{"compound": "Ba3ZrHf2O9", "space_group": "P-3m1", "method": "GGA-PBEsol", "remark": "without LO-TO splitting", "maximum zone-center phonon frequency (no LO-TO splitting) [cm-1]": 789}
{"compound": "ZrSiO4", "space_group": "Cmmm", "experiment": "ZrSiO4 (zircon, tetragonal, I41/amd): highest zone-centre phonon = 1008 cm⁻¹ (Raman spectroscopy)", "method": "r²SCAN", "remark": "without LO-TO splitting", "maximum zone-center phonon frequency (no LO-TO splitting) [cm-1]": 857}
{"compound": "ordered PbS0.5Se0.5", "space_group": "P4/mmm", "method": "GGA-PBEsol", "remark": "without LO-TO splitting", "maximum zone-center phonon frequency (no LO-TO splitting) [cm-1]": 102}
{"compound": "AlGa2As3", "space_group": "I-4m2", "system": "+1% [110] uniaxial strain", "method": "GGA-PBE", "remark": "without LO-TO splitting", "maximum zone-center phonon frequency (no LO-TO splitting) [cm-1]": 361}
{"compound": "ordered Ga0.5Al0.5Sb", "space_group": "P-4m2", "method": "PET-OMAD-S (machine-learned potential)", "remark": "without LO-TO splitting", "maximum zone-center phonon frequency (no LO-TO splitting) [cm-1]": 323}
{"compound": "GaLuO3", "space_group": "P3m1", "system": "-3.6% biaxial strain parallel to (0001), zero out-of-plane strain", "method": "GGA-PBEsol", "remark": "without LO-TO splitting", "maximum zone-center phonon frequency (no LO-TO splitting) [cm-1]": 713}
{"compound": "Hf2CsP2", "space_group": "I4/mmm", "method": "PET-OMat-S (machine-learned potential)", "remark": "without LO-TO splitting", "maximum zone-center phonon frequency (no LO-TO splitting) [cm-1]": 317}
{"compound": "AlIn2Sc2N5", "space_group": "Cm", "method": "GGA-PBEsol", "remark": "without LO-TO splitting", "maximum zone-center phonon frequency (no LO-TO splitting) [cm-1]": 629}